First-principles data

Formula; Space group; Case; Method; Remark; Result; observed
GaAl2As3; Pmn21; (100) slab, 4.0 Å slab; GGA-PBEsol; -; surface energy γ 0.6 J m-2; -
MgGaAs; C2; -; HSE; doubtful: it includes the strain energy of another functional's geometry; ΔEf -0.4 eV per atom; -
Mn2FeGa; Fm-3m; -; SOGGA; -; net magnetic moment μ 1.8 μ_B/atom; Mn2FeGa (tetragonal Heusler (D0_22-type), I4/mmm): saturation moment per atom 0.1775 μB (5 K, magnetometry)
HfTaNbC3; P3m1; Si substituting for C (site 5 of 6), 1 in 24; HSE; -; electronic DOS in a window of about ±0.4 eV centered on the Fermi energy 0.251 states/eV per atom; -
rock-salt SrS; Fm-3m; (001) surface, 17.9 Å film; GGA-PBEsol; -; ionization potential 4.6 eV; -
antifluorite dimagnesium carbide; -; (111) slab, 12.5 Å slab; HSE12s; -; ionization potential 3.2 eV; -
CuZnAs; F-43m; (110) slab, 8.1 Å slab; HSE; -; calculated band gap 0.0 eV; -
Ge2Te3; R-3m; (11-20) slab, 6.1 Å slab; LDA; -; electronic DOS in a window of about ±0.2 eV centered on the Fermi energy 0.428 states/eV per atom; -
Sr2BiSbO2Te3; Cm; -; MACE-MPA-0+D3(BJ) (machine-learned potential); -; incompressibility 38 GPa; -
RuCo5Cu2; Immm; -; GGA-PBEsol; -; net magnetic moment μ 1.0 μ_B/atom; -
Pd5Cu4; I4/mmm; -; GGA-PBEsol; -; atomic volume 13 Å³/atom; -
K5Li3O4; P-43m; -; LAK; doubtful: it includes the strain energy of another functional's geometry; mixing energy relative to Li2O and K2O in the Fm-3m structure 344.4 meV/atom; -
wurtzite BeO; P63mc; -; DD-PBE0; -; "calculated largest Eg near the Fermi energy 11.03 eV; calculated highest occupied to lowest unoccupied eigenvalue gap 11.03 eV"; band gap 10.6 eV (wurtzite)
NaSnF2Br; P21/m; (010) surface, 4.0 Å film; PET-MAD-S 1.6 (machine-learned potential); -; surface energy γ 0.2 J m-2; -
ScHCl; R-3m; nanosheet, 3L; LDA; -; electronic DOS in a window of about ±0.2 eV centered on the Fermi energy 0.210 states/eV per atom; -
Si7C4Ge3; P1; point defect B_C (site 1 of 4), substituted fraction x = 1/8; GGA-PBEsol; -; electronic DOS in a window of about ±0.4 eV centered on the Fermi energy 0.129 states/eV per atom; -